| Formula | Symmetry | Case | Functional | Remark | Volume [Å^3/atom] | experimental value |
|---|---|---|---|---|---|---|
| La2PtAuAl6 | Cm | - | SevenNet-0 (machine-learned potential) | - | 20.8 | - |
| spinel Sn3N4 | No. 227 | - | optB88-vdW | - | 13.9 | - |
| TiSi3O8 | No. 166 | ordering with R3m symmetry, 12% of pairs unlike | SevenNet-0+D3(BJ) (machine-learned potential) | - | 18.7 | - |
| CsCl-type ZrRu | - | - | DFT-PBEsol | - | 16.9 | volume = 17.16 Å³/atom (diffraction) |
| zincochromite (ZnCr2O4) | - | ISPIN = 1 | DFT-PBEsol | - | 9.6 | ZnCr2O4 (Fd-3m): volume = 10.32 Å³/atom (298 K, diffraction) |
| Sc5Al2N7 | C2/m | - | DFT (r2SCAN) | - | 10.6 | - |
| BaSrSi4 | P2/m | -0.75% biaxial strain in the (010) plane | DFT (LDA) | - | 23.0 | - |
| C | No. 166 | -1% (0001) biaxial strain | DFT (LDA) | - | 8.7 | unstrained C (Fd-3m): volume = 5.67 Å³/atom (diffraction) |
| SmCo2Al3 | P6/mmm | +0.5% biaxial strain in the (0001) plane | SevenNet-l3i5 (machine-learned potential) | - | 16.2 | - |
| rutile NbO2 | No. 136 | - | DFT-PBEsol | - | 11.6 | NbO2 (I41/a): volume = 11.68 Å³/atom (diffraction) |
| Co4B3 | No. 15 | uniaxial [010] strain of -3% | PET-OMat-S (machine-learned potential) | - | 8.2 | - |
| EuCrAl3 | No. 194 | - | PBE+U | - | 19.6 | - |
| InAl4P3As2 | R3m | +1.6% biaxial strain in the (0001) plane | DFT-PBE | - | 23.5 | - |
| zinc-blende BP | - | +1.2% (110) biaxial strain | DFT-PBEsol | - | 11.8 | unstrained BP (F-43m): volume = 11.77 Å³/atom (diffraction) |
| MgPbS2 | R3m | - | WC | - | 28.5 | - |
| TaNbC | No. 10 | - | PET-OMat-S (machine-learned potential) | - | 14.1 | - |
| ordered Ge0.375Si0.625 | No. 8 | - | DFT-PBEsol | - | 21.0 | - |
| WIrO6 | No. 123 | uniaxial [001] strain of +2.4% | DFT-PBEsol | - | 13.7 | - |
| TaNbCN | No. 123 | -1.2% (001) biaxial strain | DFT-PBE | - | 10.8 | - |
| V2Rh3Ge | P63/mmc | - | DFT-PBE | - | 14.7 | - |
| HfNbN2 | P-6m2 | - | SevenNet-0 (machine-learned potential) | - | 11.3 | - |
| Ba2SrPbO | No. 123 | +1.2% (001) biaxial strain | DFT-PBE | - | 32.4 | - |
| SiSe2 | No. 194 | - | r²SCAN+D3(BJ) | doubtful: it relaxed to a cell whose proportions differ from the given one's by over 8% | 21.1 | SiSe2 (Ibam): volume = 28.25 Å³/atom (diffraction) |
| B2Al3P4As | No. 160 | - | DFT (r2SCAN) | - | 17.4 | - |
| Li8PbO6 | No. 148 | - | DFT-PBEsol | - | 9.2 | volume = 9.24 Å³/atom (diffraction) |
| tetrataenite (NiFe) | - | +3% (110) biaxial strain | DFT-PBEsol | - | 11.0 | unstrained NiFe (P4/mmm): volume = 11.49 Å³/atom (diffraction) |
| Ge7C5 | No. 146 | - | PET-OMat-S (machine-learned potential) | - | 14.1 | - |
| ordered In0.875Al0.125P0.875As0.125 | No. 6 | +1% (001) biaxial strain | DFT-PBEsol | - | 25.4 | - |
| ordered Hf0.25Zr0.25Ti0.5N | No. 65 | +3% (001) biaxial strain | PW91 | - | 11.4 | - |
| Al4P3As | I-42m | - | GFN1-xTB (tight binding) | - | 21.4 | - |
| Eu4Sc7Ru4 | Fm-3m | - | PBE+U | - | 22.6 | - |
| ordered AlP0.5As0.5 | No. 8 | - | MACE-MPA-0 (machine-learned potential) | - | 21.9 | - |